PBE gives K2TaNbSe6 (space group Fm-3m, No. 225) (external pressure of 4 GPa) an atomic volume of 25.4 A^3/atom.
SevenNet-0 (machine-learned potential) predicts that MoFeNi2P2 (space group Amm2, No. 38) (-2% (001) biaxial strain) has an atomic volume of 11.6 A^3/atom.
MACE-MPA-0 (machine-learned potential) gives W2CoAl5 (space group P4/mmm, No. 123) (uniaxial strain ε = +0.5% along [100]) an atomic volume of 14.2 A^3/atom.
PBE predicts that alpha-Sn (space group Fd-3m, No. 227) has an atomic volume of 36.5 A^3/atom. As measured, it has a volume of 34.19 Å³/atom (diffraction).
optB88-vdW gives BiSbSTe2 (space group R3m, No. 160) an atomic volume of 32.5 A^3/atom.
PET-MAD-S 1.6 (machine-learned potential) gives Hf4CN2 (space group I-4m2, No. 119) (-1.6% (100) biaxial strain) an atomic volume of 13.2 A^3/atom.
PET-MAD-S 1.6 (machine-learned potential) gives GaAlO3 (space group Cm, No. 8) an atomic volume of 9.9 A^3/atom.
PET-OMAD-S (machine-learned potential) gives Mg3SnSi2N6 (space group P31m, No. 157) (+1% (11-20) biaxial strain) an atomic volume of 11.9 A^3/atom.
MACE-MPA-0+D3(BJ) (machine-learned potential) gives Ga8Se5S3 (space group P3m1, No. 156) an atomic volume of 23.7 A^3/atom.
PBE gives Pb2ZrHfSe6 (space group Cm, No. 8) an atomic volume of 33.9 A^3/atom.
PBE gives VW2CN2 (space group Cm, No. 8) (-3% (010) biaxial strain) an atomic volume of 9.4 A^3/atom.
r2SCAN predicts that Cr (space group Im-3m, No. 229) (remark: doubtful) has an atomic volume of 11.3 A^3/atom. When it is measured, the volume is 11.99 Å³/atom (diffraction).